At the PBEsol level, P substituting for Si (next to 4 C) in GeSi3C3Sn in Cm (16.7% P) shows a lattice constant a of 12.60 Å, a lattice constant b of 3.416 Å, a lattice constant c of 6.007 Å, a mean distance from the doped site to its 4 nearest neighbours of 2.172 Å and a change in volume per atom of 1.571 %.

According to PBEsol, Ti4HgPbC2 in P-6m2 (remark: without LO-TO splitting) has a highest zone-center phonon of 630 cm-1.

According to PBE, the (110) surface of orthorhombic AlCuTa$_2$ in Pmmm, orthorhombic (7.0 Å thin film) has a surface energy of 2.07 J/m2.

At the PBE level, the (010) surface of monoclinic Al$_2$GaIn$_2$P$_5$ in Cm, monoclinic (6.0 Å thin film) shows an electron affinity of 4.81 eV.

According to HSE06@PBE, the (110) surface of rutile-type SiO$_2$ (9.0 Å thin film) has a theoretical smallest direct gap of 5.510 eV. As measured, bulk SiO2 (P42/mnm) has an optical gap of 8.75 eV (single crystal, 290 K, optical absorption threshold).

At the PBEsol level, the (010) surface of orthorhombic Al$_4$NbTi in Amm2, orthorhombic (3.9 Å thin film) shows a density of states within about 0.2 eV of the Fermi level of 1.000 states/eV per atom.

According to LDA, the (10$\bar{1}$0) surface of ε-TaN in P$\bar{6}$2m, hexagonal (11.9 Å thin film) has a density of states within about 0.2 eV of the Fermi level of 0.333 states/eV per atom.

According to PBEsol, a sulfur-on-carbon substitution (SC) in orthorhombic Si$_4$CGe$_3$ in Amm2, orthorhombic (substitution level 1/4) has a substitution energy of -2.90 eV.

According to r2SCAN, the (110) surface of orthorhombic TiGeSi in Fdd2, orthorhombic (6.4 Å thin film) has a surface energy of 1.71 J/m2.

At the MACE-MPA-0 (machine-learned potential) level, cubic InAl$_3$Ti$_{12}$N$_4$ in Im$\bar{3}$m, cubic shows a shear modulus (Hill average) of 83.55 GPa, a Young's modulus (Hill average) of 209.7 GPa, a highest zone-centre vibration of the computed cell of 505.4 cm⁻¹, a Poisson's ratio (Hill average) of 0.255, a longitudinal speed of sound in a polycrystal of 7.269 km/s and a transverse speed of sound in a polycrystal of 4.169 km/s.

At the PBEsol level, orthorhombic ZrHf$_2$C$_3$ in Immm, orthorhombic shows a formation energy of -1.00 eV/atom.

At the r2SCAN level, monoclinic ZrGe$_2$SiO$_8$ in Pm, monoclinic shows a theoretical band gap of 2.11 eV.